Calculated properties

## ZnHg₄Se₂Te₃ [#160], (11-20) in-plane biaxial strain of -1%
r2SCAN results
c-axis lattice parameter: 54.46 Å
mass density: 7.452 g cm⁻³
avg. NN distance r_NN: 2.700 Å
shortest Hg nearest-neighbour distance: 2.646 Å
maximum first-shell Hg–neighbour separation r_max: 2.799 Å
out-of-plane strain ε_⊥ for the (11-20) orientation: 1.058 %

## cobalt distannide [#140], -1.2% strain applied along the [100] axis
r2SCAN results
c-axis lattice parameter: 5.443 Å
mass density: 9.166 g cm⁻³
avg. NN distance r_NN: 2.698 Å
shortest Co nearest-neighbour distance: 2.698 Å
maximum first-shell Co–neighbour separation r_max: 2.722 Å
average transverse strain: 0.276 %
measured: unstrained CoSn2 (tetragonal, I4/mcm): a = 6.361, c = 5.45 Å

## BiCs₂OF₅ [#107]
HSE06 results
remark: doubtful: two programs disagree under PBEsol
c-axis lattice parameter: 9.897 Å

## Rh₂RuCuHf₈ [#139]
r2SCAN results
remark: doubtful: two programs disagree under PBEsol
c-axis lattice parameter: 21.16 Å

## hexagonal titanium diboride, (10-10) in-plane biaxial strain of +1.2%
r2SCAN results
c-axis lattice parameter: 3.260 Å
mass density: 4.426 g cm⁻³
avg. NN distance r_NN: 1.957 Å
shortest B nearest-neighbour distance: 1.744 Å
maximum first-shell B–neighbour separation r_max: 1.760 Å
out-of-plane strain ε_⊥ for the (10-10) orientation: -0.287 %
measured: unstrained TiB2 (hexagonal, P6/mmm): a = 3, c = 3.2 Å; unstrained TiB2 (hexagonal, hP3, P6/mmm): density 4.5 g/cm³

## Cu₂TeBr₆ [#148], +1.2% strain applied along the [1-100] axis
HSE06+D3 results
remark: doubtful: two programs disagree under rVV10
c-axis lattice parameter: 19.90 Å

## Cs2MgH4 [I4/mmm], -1.2% biaxial strain in the (100) plane
r2SCAN results
c-axis lattice parameter: 14.67 Å
mass density: 3.633 g cm⁻³
avg. NN distance r_NN: 2.305 Å
shortest Mg nearest-neighbour distance: 1.930 Å
maximum first-shell Mg–neighbour separation r_max: 2.161 Å
out-of-plane strain ε_⊥ for the (100) orientation: 0.706 %
measured: unstrained Cs2MgH4 (I4/mmm): a = 4.326, c = 14.76 Å (X-ray and neutron powder diffraction at ambient conditions)

## ordered HgSe₀.₂₅Te₀.₇₅ [#115]
r2SCAN results
remark: doubtful: two programs disagree under PBEsol
c-axis lattice parameter: 12.90 Å

## stannite-type copper cadmium tin selenide, (100) in-plane biaxial strain of -1.2%
r2SCAN results
c-axis lattice parameter: 11.33 Å
mass density: 5.747 g cm⁻³
avg. NN distance r_NN: 2.465 Å
shortest Se nearest-neighbour distance: 2.414 Å
maximum first-shell Se–neighbour separation r_max: 2.655 Å
out-of-plane strain ε_⊥ for the (100) orientation: 1.581 %
measured: unstrained Cu2CdSnSe4 (tetragonal, I-42m): c = 11.39 Å, density 5.77 g/cm³ (calculated from lattice parameters, X-ray)

## NiCoIn₂Sb₂ [#160], (10-10) in-plane biaxial strain of +1%
r2SCAN results
c-axis lattice parameter: 21.63 Å
mass density: 8.241 g cm⁻³
avg. NN distance r_NN: 2.660 Å
shortest Co nearest-neighbour distance: 2.647 Å
maximum first-shell Co–neighbour separation r_max: 2.680 Å
out-of-plane strain ε_⊥ for the (10-10) orientation: -0.897 %

## τ-manganese aluminum, -0.5% strain applied along the [100] axis
r2SCAN results
c-axis lattice parameter: 3.669 Å
mass density: 5.061 g cm⁻³
avg. NN distance r_NN: 2.651 Å
shortest Mn nearest-neighbour distance: 2.651 Å
maximum first-shell Mn–neighbour separation r_max: 2.713 Å
average transverse strain: 0.183 %
measured: unstrained MnAl (P4/mmm): a = 2.773, c = 3.608 Å (powder, synchrotron X-ray diffraction); unstrained MnAl (τ (L1_0), P4/mmm): density 5.2 g/cm³

## GaAlN2 [I-42d], +1.6% biaxial strain in the (100) plane
r2SCAN results
c-axis lattice parameter: 9.019 Å
mass density: 4.681 g cm⁻³
avg. NN distance r_NN: 1.913 Å
shortest Al nearest-neighbour distance: 1.896 Å
maximum first-shell Al–neighbour separation r_max: 1.897 Å
out-of-plane strain ε_⊥ for the (100) orientation: -1.758 %

## ordered Ba₀.₅Ca₀.₅F [#166], +1.6% strain applied along the [11-20] axis
r2SCAN results
c-axis lattice parameter: 18.84 Å
mass density: 3.378 g cm⁻³
avg. NN distance r_NN: 2.355 Å
shortest Ca nearest-neighbour distance: 2.245 Å
maximum first-shell Ca–neighbour separation r_max: 2.245 Å
average transverse strain: -0.499 %

## ordered Sc₀.₅Al₀.₅N [#160], (11-20) in-plane biaxial strain of -3%
r2SCAN results
c-axis lattice parameter: 15.77 Å
mass density: 3.450 g cm⁻³
avg. NN distance r_NN: 1.913 Å
shortest Sc nearest-neighbour distance: 2.011 Å
maximum first-shell Sc–neighbour separation r_max: 2.099 Å
out-of-plane strain ε_⊥ for the (11-20) orientation: 2.597 %

## rutile tin(IV) oxide, (100) in-plane biaxial strain of +0.75%
HSE06 results
c-axis lattice parameter: 3.212 Å
mass density: 6.904 g cm⁻³
avg. NN distance r_NN: 2.059 Å
shortest O nearest-neighbour distance: 2.059 Å
maximum first-shell O–neighbour separation r_max: 2.067 Å
out-of-plane strain ε_⊥ for the (100) orientation: -0.951 %
measured: unstrained SnO2 (cassiterite, P42/mnm): density 6.9 g/cm³ (average for mineral); unstrained SnO2 (rutile, P42/mnm): a = 4.737, c = 3.186 Å (low temperature)

## AlTa₂C MAX phase [#194], (10-10) in-plane biaxial strain of -2.4%
r2SCAN results
c-axis lattice parameter: 13.59 Å
mass density: 12.03 g cm⁻³
avg. NN distance r_NN: 2.314 Å
shortest Ta nearest-neighbour distance: 2.155 Å
maximum first-shell Ta–neighbour separation r_max: 2.182 Å
out-of-plane strain ε_⊥ for the (10-10) orientation: 1.845 %
measured: unstrained AlTa2C (MAX phase, P63/mmc): a = 3.07, c = 13.8 Å; unstrained AlTa2C (P63/mmc): density 11.82 g/cm³